DFT results

LDA predicts that CuTa (P6̄m2) (same cell size and shape as TaAl) has a D(E) averaged from about 0.2 eV below to about 0.2 eV above E_F of 0.678 states/eV per atom, an average v_F of 4.143 10⁵ m/s, an orientationally averaged unscreened plasma frequency of 4.692 eV, a free-carrier plasma energy in the ab plane of 4.766 eV, an intraband plasma energy for polarisation parallel to the c axis of 4.543 eV and a bulk resistivity × MFP, directional mean of 10.96 10⁻¹⁶ Ω m².
HISS+SOC predicts that Sn₃Pb₃S₂Se₄ (P3̄m1) (under uniaxial strain of +0.75% in the [11̄00] direction) has a strain energy of 0.820 meV/atom and a uniaxial normal stress (compression negative) of 1.023 GPa.
PET-OMAD-S (machine-learned potential) predicts that Au₂PtPd₃Hf₂ (C222) has a cell volume per atom of 16.2 Å^3/atom.
HSE06 predicts that Al₂PdHf (P4/mmm) (same cell size and shape as HfPdGa₂) (remark: without LO-TO splitting) has a highest-frequency Γ mode without LO–TO splitting of 326 cm⁻¹.
PBEsol+D3(BJ) predicts that BaKSb (F4̄3m) has a VRH shear modulus G of 9.64 GPa, a Young's modulus E in the Hill approximation of 25.42 GPa, an elastic modulus C11 of 38.90 GPa, an elastic modulus C12 of 15.73 GPa and an elastic modulus C44 of 8.52 GPa.
B3LYP predicts that BiSb₃O₈ (C2) ((001)-plane biaxial strain: +1%) has a calculated energy band gap of 4.12 eV.
HSE06 gives SnZnNb₄C₂ (P6̄m2) a calculated energy band gap of 0.00 eV.
PET-MAD-S 1.6 (machine-learned potential) gives AlInSi₂ (P4/mmm) a bulk modulus B of 56 GPa.
r2SCAN gives V6Zn2C (Immm) (on the lattice of V6Al2C) a calculated energy band gap of 0.00 eV.
PET-OMAD-S (machine-learned potential) predicts that Zn₃Ca₂S₄Te (R3m) (remark: without LO-TO splitting) has a highest-frequency Γ mode without LO–TO splitting of 359 cm⁻¹.
DD-r²SCANH predicts that germanium ditelluride (Fdd2) ((001)-plane biaxial strain: +3%) has a calculated energy band gap of 1.51 eV. Measurements on GeTe2 (phase not stated) find an optical gap of 0.7 eV (film, crystallised by annealing at 200 C, 100 nm thick, Tauc plot).
r2SCAN predicts that In₂ScGaN₄ (Cm) has a lowest ω_opt(Γ) (< 0 if imaginary) of 95.23 cm⁻¹, a direction-averaged optical dielectric constant of 8.414 and an isotropically averaged refractive index n(λ → ∞) of 2.901.
rVV10 gives PtSnTiHfSe₈ (P2/m) a D(E) averaged from about 0.4 eV below to about 0.4 eV above E_F of 0.339 states/eV per atom, a VRH shear modulus G of 16.64 GPa, a Young's modulus E in the Hill approximation of 43.57 GPa, a frequency of the highest optical mode at Γ in the computed cell of 259.2 cm⁻¹ and a VRH Poisson's ratio of 0.309.
MACE-MPA-0 (machine-learned potential) gives NbZr₂C₂N (I4/mmm) (remark: without LO-TO splitting) a highest-frequency Γ mode without LO–TO splitting of 592 cm⁻¹.
PET-OMAD-S (machine-learned potential) gives Cd₆S₄TeSe (Cm) a transverse wave speed c_T in a polycrystalline solid of 1.739 km s⁻¹ and an elastic Debye temperature θ_D of 195.3 K.
EAM (force field) predicts that MoTa₄Ti (C2/m) (under uniaxial strain of -1.5% in the [100] direction) has a lowest ω_opt(Γ) (< 0 if imaginary) of 78.48 cm⁻¹.
PBEsol predicts that A15 V₃Ge (Pm3̄n) (under uniaxial strain of -2.4% in the [110] direction) (remark: without LO-TO splitting) has a highest-frequency Γ mode without LO–TO splitting of 296 cm⁻¹.
PBEsol+DMFT predicts that NiSi₂P₃ (Imm2) has a highest long-lived on-site d-electron moment in the paramagnetic (PM) phase of 0.089 μ_B, a largest instantaneous d-electron local moment of 0.982 μ_B and a quasiparticle mass renormalization of 1.254.
PBEsol gives ScN (P63/mmc) (on the lattice of YN) (remark: without LO-TO splitting) a highest-frequency Γ mode without LO–TO splitting of 432 cm⁻¹. Experiment gives ScN (Fm-3m) a highest zone-centre phonon of 340.7 cm⁻¹ (film, spectroscopic ellipsometry).
PBEsol predicts that InGaSb2 (I-42d) has a VRH shear modulus G of 25.09 GPa, a Young's modulus E in the Hill approximation of 63.87 GPa, an elastic modulus C11 of 70.32 GPa, an elastic modulus C12 of 35.40 GPa, an elastic modulus C13 of 35.40 GPa and an elastic modulus C33 of 68.95 GPa.
MACE-MPA-0 (machine-learned potential) predicts that Cs₂SiCl₆ (Fm3̄m) has an enthalpy of formation of -1.69 eV atom⁻¹.
r2SCAN gives rhombohedral tetraaluminium tricarbide (R3̄m) (under uniaxial strain of -1.5% in the [11̄00] direction) an average strain perpendicular to the loading direction of 0.327 %.
PBEsol predicts that Co₃GdB₂ (P6/mmm) has an a of 4.976 Å, a unit cell dimension c of 2.963 Å, a mass per unit volume of 9.296 g/cc, an average nearest-neighbour interatomic distance of 2.198 Å and a mean separation ⟨d⟩ between gadolinium and its 20 closest neighbors of 2.896 Å. As measured, it has a = 5.066 Å (298 K).
r2SCAN gives wolframite-type zinc tungsten oxide a shortest bond length from W to its first coordination sphere of 1.790 Å and a longest W–neighbour distance in the first coordination sphere of 2.141 Å.
HSE06 gives chalcopyrite magnesium silicon arsenide (+3% biaxial strain parallel to (001), zero out-of-plane strain) (remark: without LO-TO splitting) a highest-frequency Γ mode without LO–TO splitting of 380 cm⁻¹.
PBEsol predicts that Sr2LaFeO6 (Fm-3m) (remark: not the ground state) has a conduction-band effective mass of 0.92 m_0.
LDA gives Sr₂Li₂PAs (P6̄m2) an elastic Debye temperature θ_D of 382.2 K.
PET-OMat-S (machine-learned potential) predicts that Sn₃CoFeSi (C2) has a cell volume per atom of 17.1 Å^3/atom.
r2SCAN predicts that LaSeO (Cmce) has a mass per unit volume of 6.162 g/cc, an average nearest-neighbour interatomic distance of 2.400 Å, an a of 13.62 Å, a unit-cell edge length b of 6.088 Å, a unit cell dimension c of 6.083 Å and a mean separation ⟨d⟩ between lanthanum and its 4 closest neighbors of 2.433 Å.
TASK predicts that LuBa₂AsO₆ (Fm3̄m) has a conduction-band effective mass of 0.45 m_0.
r2SCAN gives In₄AuCuSc₆ (I4/mmm) (remark: without LO-TO splitting) a highest-frequency Γ mode without LO–TO splitting of 247 cm⁻¹.
r2SCAN predicts that MoLi₃O₃F₃ (R3) ((0001)-plane biaxial strain: +1%) has a cell volume per atom of 10.3 Å^3/atom.